We ran r2SCAN on GaInY2S6 (P-6m2) (at 1.5 GPa) and found that its calculated lowest direct band-gap energy E_dir is 0.809 eV.
When a 2D form of Mo2S3Se is calculated with PBEsol, the calculated lowest direct band-gap energy E_dir is 1.711 eV.
When wurtzite ZnSe (P63mc) (+1.2% biaxial strain in the (10-10) plane) is calculated with PBE, the calculated lowest direct band-gap energy E_dir is 1.053 eV. As measured, unstrained ZnSe (wurtzite, P63mc) has a band gap of 2.83 eV.
We ran PBE0+D3(BJ)-ATM on W4S5Te3 (Cm) and found that its calculated lowest direct band-gap energy E_dir is 2.126 eV.
When SnGeS2 (Cm) (+1.5% biaxial strain in the (001) plane, other dimensions held) is calculated with r2SCAN0 (remark: doubtful: the gap is so narrow that the bands may be crossed or inverted), the calculated lowest direct band-gap energy E_dir is 0.124 eV.
When AlGa2InO6 (R3) (-0.75% biaxial strain in the (0001) plane) is calculated with HSE06@PBE, the calculated lowest direct band-gap energy E_dir is 4.133 eV.
We ran GW (G0W0@PBE) on Ni2In-type Rb2S (P63/mmc) and found that its calculated lowest direct band-gap energy E_dir is 3.785 eV.
When BaCaAsI (Pmm2) is calculated with PBEsol+D3(BJ), the calculated lowest direct band-gap energy E_dir is 0.940 eV.
When WMoO6 (Pmm2) is calculated with PBEsol (remark: doubtful: the gap is so narrow that the bands may be crossed or inverted), the calculated lowest direct band-gap energy E_dir is 0.616 eV.
We ran HSE06 on Ga2TeSe (P-6m2) and found that its calculated lowest direct band-gap energy E_dir is 0.871 eV. When GaTe0.5Se0.5 (alloy, monoclinic, C2/m) is measured, the band gap is 1.8 eV (nanostructure, photoluminescence).
We ran PBEsol on In6P5As (Cm) and found that its calculated lowest direct band-gap energy E_dir is 0.369 eV.
We ran PBE+D3 on GeSi5N8 (I-4) (+1% biaxial strain in the (001) plane) and found that its calculated lowest direct band-gap energy E_dir is 3.764 eV.
We ran HSE06@PBE on Cd8S7Se (P3m1) and found that its calculated lowest direct band-gap energy E_dir is 1.485 eV.
We ran GW (G0W0@PBE) on sylvite (potassium chloride) and found that its calculated lowest direct band-gap energy E_dir is 8.047 eV. Experimentally, it has a band gap of 8.2 eV.
When Al3B3N5P (Cm) is calculated with HSE06@PBE, the calculated lowest direct band-gap energy E_dir is 1.769 eV.
We ran AM05 on ZrHf3Se8 (Amm2) and found that its calculated lowest direct band-gap energy E_dir is 0.274 eV.
When scandium tantalate (ScTaO4) (Cmmm) (on the lattice of YTaO4) is calculated with LDA, the calculated lowest direct band-gap energy E_dir is 2.409 eV.
When Zn5S3Te2 (C2) (+3% uniaxial strain along [010], other dimensions held) is calculated with PBE+D3(BJ), the calculated lowest direct band-gap energy E_dir is 1.384 eV.
When InGa3Se2S2 (P3m1) (-1.5% uniaxial strain along [1-100]) is calculated with PBE0@PBE, the calculated lowest direct band-gap energy E_dir is 2.522 eV.
When Zr2SrBaO6 (Imm2) (-3% biaxial strain in the (010) plane) is calculated with HSE06@PBE, the calculated lowest direct band-gap energy E_dir is 5.586 eV.
When hexagonal GST-147 is calculated with HSE06@PBE (remark: doubtful: the step to a band edge, which was taken from another method's bands, may not hold here), the calculated lowest direct band-gap energy E_dir is 0.256 eV.
When Al2GaInN4 (P-42m) (at 2.5 GPa) is calculated with GLLB-SC, the calculated lowest direct band-gap energy E_dir is 3.215 eV.
When Zn2SSe (P-4m2) (+2% biaxial strain in the (001) plane) is calculated with LDA (VWN), the calculated lowest direct band-gap energy E_dir is 1.131 eV.
We ran PBE0 on ZnHgSe2 (P3m1) and found that its calculated lowest direct band-gap energy E_dir is 1.511 eV.
We ran HSE06@PBE on AlIn2P3 (I-4m2) and found that its calculated lowest direct band-gap energy E_dir is 1.863 eV.
When tetragonal PbTiO3 (P4mm) (+2% biaxial strain in the (001) plane) is calculated with r2SCANh, the calculated lowest direct band-gap energy E_dir is 4.032 eV.
We ran r2SCAN0 on ZrTiO4 (P-4m2) (at 5 GPa) and found that its calculated lowest direct band-gap energy E_dir is 5.068 eV. Experimentally, ZrTiO4 (alloy, Pbcn) at ambient pressure has a band gap of 3.65 eV (diffuse reflectance at room temperature).
When Al2GaN3 (Immm) is calculated with PBE+D3(BJ), the calculated lowest direct band-gap energy E_dir is 2.634 eV. Experimentally, Al2GaN3 (alloy, P63mc) has a band gap of 4.87 eV (film, optical transmittance and reflectance).
We ran PBE on SnGe2SiO8 (Cmm2) (-2% biaxial strain in the (001) plane) and found that its calculated lowest direct band-gap energy E_dir is 1.621 eV.
We ran r2SCAN on Ga3AlAs3Sb (Amm2) and found that its calculated lowest direct band-gap energy E_dir is 0.679 eV.
We ran HSE06@PBE on Ga3PAs2 (Pmm2) (+2% biaxial strain in the (100) plane) and found that its calculated lowest direct band-gap energy E_dir is 1.318 eV.
When HfSSe (P3m1) is calculated with PBE+D3(BJ), the calculated lowest direct band-gap energy E_dir is 1.574 eV.